Simulation summary

delafossite AgTaN2
functional: MACE-MPA-0+D3(BJ) (machine-learned potential)
atomic volume: 13.5 Å^3/atom

NbOI2 [C2], ε_[001] = -3%, uniaxial
functional: r²SCAN+rVV10
atomic volume: 26.7 Å^3/atom

iridium boride (Ir2B3) [C2/m]
functional: PET-OMAD-S (machine-learned potential)
atomic volume: 9.9 Å^3/atom

defect chalcopyrite ZnGa2Te4 [I-4]
functional: PET-MAD-S 1.6 (machine-learned potential)
atomic volume: 30.7 Å^3/atom

SrPbSn2O6 [Pmm2]
functional: DFT-PBE
atomic volume: 14.1 Å^3/atom

Zr2CN [C2/m]
functional: DFT-PBE
atomic volume: 12.6 Å^3/atom

MgAuZn2 intermetallic [Fm-3m]
functional: PET-OMat-S (machine-learned potential)
atomic volume: 16.3 Å^3/atom

iron zinc nickel germanide (FeZn3Ni3Ge) [P4mm]
functional: DFT-PBEsol
atomic volume: 12.1 Å^3/atom

wurtzite MgTe
functional: CHGNet 0.3.0 (machine-learned potential)
atomic volume: 34.5 Å^3/atom
measured: volume = 33.00 Å³/atom (diffraction)

calcium beryllium fluoride (Ca3BeF8) [Cmmm]
functional: DFT-PBE
atomic volume: 12.9 Å^3/atom

Sn3SiS8 [Pmmm]
functional: DFT-PBE
atomic volume: 22.8 Å^3/atom

In2Ga2Se3Te [Cm], biaxial ε∥ = +1%, (100) plane
functional: DFT (LDA)
atomic volume: 27.3 Å^3/atom

SnMgO2 [P4mm]
functional: vdW-DF
atomic volume: 19.8 Å^3/atom

LaTaO4 [P-4m2]
functional: SevenNet-l3i5 (machine-learned potential)
atomic volume: 12.8 Å^3/atom
measured: LaTaO4 (Cmc21): volume = 13.72 Å³/atom (diffraction)

titanium oxide (TiO2) [Pnma]
functional: GFN1-xTB (tight binding)
remark: doubtful: it relaxed to a cell whose proportions differ from the given one's by over 8%
atomic volume: 14.8 Å^3/atom
measured: TiO2 (P42/mnm): volume = 10.39 Å³/atom (300 K, diffraction)

Nb [Im-3m], at 4 GPa
functional: SevenNet-l3i5 (machine-learned potential)
atomic volume: 17.9 Å^3/atom
measured: Nb (Im-3m) at ambient pressure: volume = 18.07 Å³/atom (diffraction)

Ge2Si3 [C2/m], biaxial ε∥ = +1%, (001) plane
functional: DFT-r2SCAN
atomic volume: 21.4 Å^3/atom

PtNi3Ge2Si2 [Pm], biaxial ε∥ = +1%, (100) plane
functional: PET-OMat-S (machine-learned potential)
atomic volume: 13.8 Å^3/atom

Pt4GePb [P-6m2]
functional: PET-MAD-S 1.6 (machine-learned potential)
atomic volume: 16.9 Å^3/atom

strontium iron titanium oxide (SrFe2TiO6) [P4/mmm]
functional: DFT-r2SCAN
atomic volume: 10.7 Å^3/atom

Pt [Fm-3m]
functional: optB86b-vdW
atomic volume: 15.4 Å^3/atom
measured: volume = 15.09 Å³/atom (diffraction)

Sb2Se2Te [R3m], biaxial ε∥ = -2%, (0001) plane
functional: PBE+D3
atomic volume: 28.3 Å^3/atom
measured: unstrained Sb2Se2Te (R3m): volume = 28.79 Å³/atom (diffraction)

EuY2O4 [Fd-3m]
functional: PBE+U
atomic volume: 16.9 Å^3/atom

W2MoCrN4 [P-3m1], -2% uniaxial strain along [0001]
functional: DFT-PBEsol
remark: doubtful
atomic volume: 9.4 Å^3/atom